ScCu₂InO₄ (No. 164) by PBEsol → volume 13 Å³ per atom
HfTe₅ (No. 63) by SevenNet-0+D3(BJ) (machine-learned potential) → volume 31 Å³ per atom [experimental value: volume 32.95 Å³/atom (diffraction)]